First-principles data

Experiment gives unstrained NaLuS2 (R-3m) a volume of 21.69 Å³/atom (300 K, diffraction). Calculations on NaLuS2 (sodium lutetium sulfide) (R-3m, No. 166) (+3% biaxial strain in the (0001) plane) with PET-MAD-S 1.6 (machine-learned potential) yield a cell volume per atom of 22.4 Å³/atom.

Calculations on Zr4PtCu intermetallic (P4/mmm, No. 123) with r2SCAN+rVV10 yield a cell volume per atom of 19.5 Å³/atom.

Experimentally, Mg2SiO4 (Pnma) has a volume of 10.34 Å³/atom (296 K, diffraction). Calculations on Mg2SiO4 (I-42d, No. 122) with rigid-ion Morse (force field) yield a cell volume per atom of 11.6 Å³/atom.

Calculations on Mg5HgO6 (magnesium mercury oxide) (P2/m, No. 10) with r²SCAN yield a cell volume per atom of 10.2 Å³/atom.

Measurements on PtSe2 (P-3m1) at ambient pressure find a volume of 20.18 Å³/atom (diffraction). Calculations on PtSe2 (platinum selenide) (R-3m, No. 166) (at 0.5 GPa) with rVV10 yield a cell volume per atom of 23.2 Å³/atom.

With DFT-LDA, we obtain for CsNa2Bi (R-3m) (remark: doubtful: it relaxed to a cell whose proportions differ from the given one's by over 8%) a cell volume per atom of 34.8 Å³/atom.

In the lab, Rh2Sb (Pnma) shows a volume of 15.89 Å³/atom (diffraction). With MACE-MPA-0 (machine-learned potential), we obtain for Rh2Sb (rhodium antimonide) (Fm-3m, No. 225) a cell volume per atom of 18.2 Å³/atom.

Calculations on YInSSe (R3m, No. 160) with SCAN+rVV10 yield a cell volume per atom of 27.4 Å³/atom.

With CHGNet 0.3.0 (machine-learned potential), we obtain for Sn2ZnN (tin zinc nitride) (P6_3/mmc, No. 194) a cell volume per atom of 18.4 Å³/atom.

With GGA-PBEsol, we obtain for KRb3Pt2H4 (potassium rubidium platinum hydride) (P-4m2, No. 115) (-0.8% uniaxial strain along [100]) a cell volume per atom of 25.2 Å³/atom.

With r2SCAN+SOC, we obtain for VW4 intermetallic (R-3m, No. 166) a cell volume per atom of 15.4 Å³/atom.

With r²SCAN, we obtain for NaYSeTe (R3m, No. 160) a cell volume per atom of 28.5 Å³/atom.

When SrGe4O9 (P321) is measured, the volume is 12.60 Å³/atom (293 K, diffraction). With r²SCAN, we obtain for SrGe4O9 (C2, No. 5) a cell volume per atom of 12.5 Å³/atom.

Calculations on CaMg2Y3Te3Se3 (Cm) with MACE-MPA-0 (machine-learned potential) yield a cell volume per atom of 26.2 Å³/atom.

Calculations on BaLaZn2Si2 (barium lanthanum zinc silicide) (P-3m1, No. 164) (+2% biaxial strain in the (0001) plane) with r2SCAN+D3(BJ)-ATM+SOC yield a cell volume per atom of 24.9 Å³/atom.

With GGA-PBEsol, we obtain for K2Au2Se3S (Amm2, No. 38) a cell volume per atom of 26.4 Å³/atom.